Simulation summary

Q: What does r²SCAN+rVV10 give for Lu₄Sc₂IrO₁₂ (#1)?
A: The net magnetization is 0.16 μB per atom.

Q: What does DFT (r2SCAN) give for Ti4MnPd3 (P4/mmm)?
A: The E_f is -0.46 eV per atom.

Q: What does optB88-vdW give for ScHI₂ (#160) (+3% shear, axes [11̄00] and [0001]) (remark: doubtful)?
A: The electron effective mass m* is 1.11 m0.

Task: estimate the MS2 result for trigonal Se (P3121) (+4.5% uniaxial strain along [11-20]).
Answer: directionally averaged hole effective mass (harmonic mean) 0.448 m0
Experiment gives unstrained Se (trigonal, P3121) a hole mass of 1.4 m_e (density-of-states).

Q: What does DFT (PBEsol) give for CoNi₂Cu₃Al₆ (#6) (biaxially strained by +4.5% in the (001) plane)?
A: The a-axis lattice constant is 6.791 Å, the unit-cell parameter b is 3.022 Å, the unit-cell parameter c is 8.073 Å, the ρ is 5.729 g/cm^3, the average nearest-neighbour interatomic distance is 2.511 Å and the shortest Ni nearest-neighbour distance is 2.481 Å.

Task: estimate the DFT (LDA) result for titanium orthosilicate (#65).
Answer: directionally averaged hole effective mass (harmonic mean) 1.750 m0, Voigt–Reuss–Hill shear modulus 153.9 GPa, Hill Young's modulus EH 389.4 GPa, Poisson's ratio (Hill) 0.265 and aggregate compressional wave velocity VP 10.54 km s⁻¹

Task: estimate the hybrid DFT (HSE06) result for Ba₃SrTa₂O₉ (#176) (at a pressure of 6 GPa).
Answer: calculated band-gap energy 5.71 eV

Q: What does PET-OMat-S (machine-learned potential) give for LiIn₂GaI₄ (#10)?
A: The Voigt–Reuss–Hill shear modulus is 6.93 GPa, the Hill Young's modulus EH is 18.04 GPa, the Poisson's ratio (Hill) is 0.301, the aggregate compressional wave velocity VP is 2.332 km s⁻¹, the polycrystalline shear wave velocity is 1.243 km s⁻¹ and the ΘD (elastic) is 123.3 K.

Task: estimate the rVV10 result for Ge₃Bi₂Te₆ (#160).
Answer: calculated band-gap energy 0.00 eV
In the lab, Ge3Bi2Te6 (R-3m) shows a band gap of 0.24 eV (0 K, intrinsic conductivity against temperature).

Task: estimate the PET-OMat-S (machine-learned potential) result for Rh₇Al (#225).
Answer: volume per atom 14.0 A^3/atom

Task: estimate the EAM (force field) result for Ta₂PdNi₃Al₂ (#156).
Answer: lowest zone-center optical phonon frequency (negative if imaginary) 66.64 1/cm

Task: estimate the PBEsol+SOC result for Ba₂Fe₂OSe₂F₂ (#139).
Answer: density of states within about 0.2 eV of the Fermi energy 0.353 states/eV per atom, maximum local spin moment 3.439 μ_B and largest orbital moment magnitude on any atom 0.069 μ_B

Q: What does r²SCAN+rVV10 give for Sn₂TiSe₃Te₃ (#156)?
A: The ρ is 5.981 g/cm^3, the average nearest-neighbour interatomic distance is 2.768 Å, the a-axis lattice constant is 3.866 Å, the unit-cell parameter c is 19.41 Å and the average of the 6 shortest interatomic distances from the Sn site is 2.773 Å.

Task: estimate the DFT (LDA) result for HfAu4Cd (C2/m).
Answer: density of states within about 0.2 eV of the Fermi energy 0.319 states/eV per atom

Task: estimate the DFT (LDA) result for SrBa₂Te₃ (#164).
Answer: electron effective mass m* 0.36 m0

Q: What does HSEsol give for Co₂NiIn (#123)?
A: The net magnetization is 1.04 μB per atom.

Task: estimate the DFT (r2SCAN) result for C₁₀H₈Br₂Cl₂P₂Pt (#2) (remark: doubtful: it includes the strain energy of another functional's geometry).
Answer: E_f -0.13 eV per atom

Task: estimate the hybrid DFT (HSE06) result for Li₂Ba₂SbBi (#187) (+4.5% shear, axes [0001] and [112̄0]).
Answer: calculated band-gap energy 1.15 eV

Task: estimate the hybrid DFT (HSE06) result for InAl₅As₃P₃ (#156) (uniaxial strain ε = -1.5% along [112̄0]).
Answer: volume per atom 22.3 A^3/atom

Task: estimate the MACE-MPA-0 (machine-learned potential) result for TiSn₃S₈ (#166) (biaxially strained by +2% in the (112̄0) plane, cell otherwise fixed).
Answer: ΔE vs. the undeformed cell 5.905 meV/atom and average in-plane stress (tensile positive) 1.893 GPa

Q: What does WC give for Pb₂TeSe (#123) (remark: doubtful)?
A: The average band velocity magnitude at EF is 3.930 10⁵ m/s.

Task: estimate the HSE06+D3(BJ) result for C₂H₂N₂S (#62) (at a pressure of 8 GPa).
Answer: lowest zone-center optical phonon frequency (negative if imaginary) 34.76 1/cm

Task: estimate the PBEsol+DMFT result for TiMoSe₄ (#35) (with the lattice vectors of WMoSe₄).
Answer: largest long-lived d-shell local moment in the paramagnetic state 0.237 μ_B, maximum equal-time d-shell moment 1.780 μ_B and quasiparticle mass enhancement 1.143

Task: estimate the mTASK result for BaZrIrAl (#216).
Answer: calculated direct band gap 0.934 eV